* Hf4Ru5Li (space group P4/mmm): r²SCAN V/N 16.0 Å3/atom
* Pb5HgSe3Te3 (space group No. 156): r²SCAN V/N 31.2 Å3/atom
* ZrRhPdCo (space group No. 47): PET-OMat-S (machine-learned potential) V/N 15.1 Å3/atom
* LaFeSi2 (space group No. 63): r²SCAN V/N 18.0 Å3/atom
* La4PdO7 (space group No. 12), -4.5% [100] uniaxial strain: MACE-MPA-0+D3(BJ) (machine-learned potential) V/N 15.4 Å3/atom [experiment: unstrained La4PdO7 (C2/m): volume 15.51 Å³/atom (diffraction)]
* InSb (space group Cmcm), +2% biaxial strain in the (100) plane: PET-OMat-S (machine-learned potential) V/N 30.5 Å3/atom [experiment: unstrained InSb (F-43m): volume 33.85 Å³/atom (diffraction)]
* LiCrO2 (space group No. 12): GGA-PBEsol V/N 8.5 Å3/atom [experiment: LiCrO2 (R-3m): volume 8.76 Å³/atom (diffraction)]
* Rb2HgF6 (space group Fm-3m), -0.8% uniaxial strain along [001]: r²SCAN V/N 17.8 Å3/atom
* BaSrSbCl (space group No. 160): SevenNet-0 (machine-learned potential) V/N 38.5 Å3/atom
* HfS2Br2 (space group C2/m): r2SCAN+D3(BJ) V/N 25.8 Å3/atom
* Ir2CoPdSi2 (space group P3m1): HSEsol (remark: doubtful) V/N 13.0 Å3/atom
* BaCu3O4 (space group No. 65): GGA-PBEsol V/N 14.7 Å3/atom [experiment: volume 14.80 Å³/atom (diffraction)]
* CdCN2 (space group No. 166), (0001) in-plane biaxial strain of -2.4%: GGA-PBEsol V/N 12.7 Å3/atom [experiment: unstrained CdCN2 (R-3m): volume 13.10 Å³/atom (diffraction)]
* GePb4C4Sn (space group No. 82): r2SCAN+D3(BJ) V/N 20.2 Å3/atom
* Co2Ni3Pd3 (space group P2/m): SevenNet-l3i5 (machine-learned potential) V/N 12.7 Å3/atom
* Cd3ZnTe2Se2 (space group No. 8), P1 ordered phase, 50% dissimilar pairs: PET-OMAD-S (machine-learned potential) V/N 29.4 Å3/atom